DFT results

When SrSnSe2 (R-3m) is calculated with LDA (VWN), the mean electron effective mass is 0.20 m_e.

When LaIr2Si2 (P4/nmm) (-1% uniaxial strain along [001]) is calculated with GGA-PBE, the volume is 17.7 Å³/atom. In the lab, unstrained LaIr2Si2 (I4/mmm) shows a volume of 17.18 Å³/atom (diffraction).

When AlInYN₃ (P3m1) is calculated with r²SCAN, the mean electron effective mass is 0.47 m_e.

When ordered CdS₀.₅Se₀.₅ (P3m1) ((0001) biaxial strain, ε = -1.2%) is calculated with GGA-PBE (remark: doubtful), the static dielectric constant is 10.8.

When TiGe₃O₈ (C2/m) ((010) biaxial strain, ε = -1%) is calculated with PET-OMAD-S+D3(BJ) (machine-learned potential), the volume is 9.4 Å³/atom.

We ran vdW-DF-C09 on NbS₂ (P-3m1) and found that its lowest optical phonon at the zone centre (negative if imaginary) is 228.3 cm⁻¹.

We ran GGA-PBEsol on GePb₂O₆ (C2) (remark: doubtful: the gap is so narrow that the bands may be inverted) and found that its mean electron effective mass is 0.19 m_e.

We ran PBE+D3(BJ) on VNbO₄ (P-6m2) and found that its volume is 11.4 Å³/atom.

We ran GGA-PBEsol on anti-Ruddlesden–Popper Ca₄As₂O (uniaxial [001] strain of +2%, laterally clamped) (remark: without LO-TO splitting) and found that its highest zone-center phonon frequency is 426 cm-1.

We ran r²SCAN on Al4P2AsSb (Cm) (remark: without LO-TO splitting) and found that its highest zone-center phonon frequency is 420 cm-1.

When AlInO₃ (R32) is calculated with GGA-PBEsol, the volume is 10.6 Å³/atom.

We ran GGA-PBEsol on β-quartz SiO₂ (+2% [0001] uniaxial strain) (remark: doubtful) and found that its hole mass (harmonic mean over directions) is 2.292 m_e.